Calculated properties

Within WC, ZrTi2Si2 in P4/mbm is found to have a density of states within about 0.2 eV of the Fermi level of 0.791 states/eV per atom.
Within DFT (LDA), Nb$_2$MoSe$_4$Te$_2$ in P3m1 is found to have a density of states within about 0.2 eV of the Fermi level of 0.814 states/eV per atom.
Nb$_6$PdPt in Pm$\bar{3}$ was studied in OFR2 (remark: doubtful), where its density of states within about 0.2 eV of the Fermi level equals 1.201 states/eV per atom.
Within rVV10, GeSi$_8$C in R3m (on the lattice of SnSi8C) is found to have a density of states within about 0.2 eV of the Fermi level of 0.048 states/eV per atom.
Within DFT (r2SCAN), RbIn$_2$TiCl$_6$ in R3 (+1.5% biaxial strain in the (0001) plane) is found to have a density of states within about 0.2 eV of the Fermi level of 0.499 states/eV per atom, a spin polarisation near the Fermi level of 100 % and a largest spin moment on one atom of 0.815 μB.
Within DFT (r2SCAN), W$_3$GeSi$_5$ in I4mm is found to have a density of states within about 0.2 eV of the Fermi level of 0.079 states/eV per atom.
Within BEEF-vdW, La$_4$CoBi$_2$ in Cmmm is found to have a density of states within about 0.2 eV of the Fermi level of 0.834 states/eV per atom and an energy relative to the I4/mmm structure of 38.26 meV/atom.
Within rSCAN, cubic SrVO$_3$ (+1.5% uniaxial strain along [110]) is found to have a density of states within about 0.2 eV of the Fermi level of 0.301 states/eV per atom and a spin polarisation near the Fermi level of 85.99 %.
Within HSE12, NiCu6 in C2/m (+1.5% uniaxial strain along [010]) is found to have a density of states within about 0.2 eV of the Fermi level of 0.234 states/eV per atom, an energy relative to the unstrained cell of 0.570 meV/atom and a uniaxial stress, positive in tension of 1.208 GPa.
MnFePd$_2$Ni$_4$ in P4/mmm (-0.5% biaxial strain in the (001) plane) was studied in optB88-vdW, where its density of states within about 0.2 eV of the Fermi level equals 0.735 states/eV per atom, its spin polarisation near the Fermi level equals -40.68 % and its largest spin moment on one atom equals 3.434 μB.
BaAu2AlGa in Pmm2 was studied in vdW-DF2, where its density of states within about 0.2 eV of the Fermi level equals 0.602 states/eV per atom.
CaPtN in P42/mmc was studied in AM05, where its density of states within about 0.2 eV of the Fermi level equals 0.296 states/eV per atom.
Within r2SCAN+SOC, BaNbS$_3$ in Pm$\bar{3}$m is found to have a density of states within about 0.2 eV of the Fermi level of 0.280 states/eV per atom.
WCo$_2$Zn in P4/mmm was studied in DFT (LDA), where its density of states within about 0.2 eV of the Fermi level equals 0.688 states/eV per atom and its mean Fermi velocity equals 4.169 10⁵ m/s.
Si$_4$CSn$_3$ in Pmm2 was studied in DFT-PBEsol, where its density of states within about 0.2 eV of the Fermi level equals 0.204 states/eV per atom.
Within DFT (LDA), YAu2Al2 in I4/mmm is found to have a density of states within about 0.2 eV of the Fermi level of 0.524 states/eV per atom.
Within vdW-DF-cx, HfNb$_4$ in C2/m (on the lattice of TiNb4) is found to have a density of states within about 0.2 eV of the Fermi level of 1.347 states/eV per atom.
Within PBEsol+SOC, HoNi3B2 in P6/mmm (remark: not the ground state; doubtful) is found to have a density of states within about 0.2 eV of the Fermi level of 1.200 states/eV per atom.
L10 CoPt (+3.38% shear strain between [100] and [001]) was studied in DFT (r2SCAN), where its density of states within about 0.2 eV of the Fermi level equals 0.760 states/eV per atom, its mean Fermi velocity equals 4.486 10⁵ m/s, its spin polarisation near the Fermi level equals -60.86 %, its largest spin moment on one atom equals 2.173 μB, its energy relative to the unstrained cell equals 6.127 meV/atom and its shear stress equals 4.218 GPa. When CoPt (P4/mmm) is measured, the ordered moment is 1.7 μB (for Co, on a powder).
Within DFT (r2SCAN), Pt$_4$GeS$_4$Se in R3m is found to have a density of states within about 0.2 eV of the Fermi level of 0.481 states/eV per atom.
TaNbWMo in F$\bar{4}$3m (+0.75% uniaxial strain along [001]) was studied in hybrid DFT (HSE06), where its density of states within about 0.2 eV of the Fermi level equals 0.596 states/eV per atom, its mean Fermi velocity equals 7.810 10⁵ m/s, its energy relative to the unstrained cell equals 0.514 meV/atom and its uniaxial stress, positive in tension equals 1.452 GPa.
CdHgMgTe$_3$ in I4mm (at 1 GPa) was studied in vdW-DF-C09, where its density of states within about 0.2 eV of the Fermi level equals 0.347 states/eV per atom.
Sr$_2$Ni$_4$Si$_3$ in I$\bar{4}$m2 was studied in PBEsol+SOC (remark: doubtful), where its density of states within about 0.2 eV of the Fermi level equals 0.810 states/eV per atom.
Within DFT-PBEsol, VMnFeGa in F$\bar{4}$3m (+3.6% uniaxial strain along [111]) is found to have a density of states within about 0.2 eV of the Fermi level of 0.705 states/eV per atom, a mean Fermi velocity of 1.878 10⁵ m/s, a spin polarisation near the Fermi level of -83.45 %, a largest spin moment on one atom of 0.843 μB, a magnetocrystalline anisotropy (positive for an easy axis) of 0.006 meV/atom and a magnetocrystalline anisotropy per volume (positive for an easy axis) of 0.078 MJ/m³.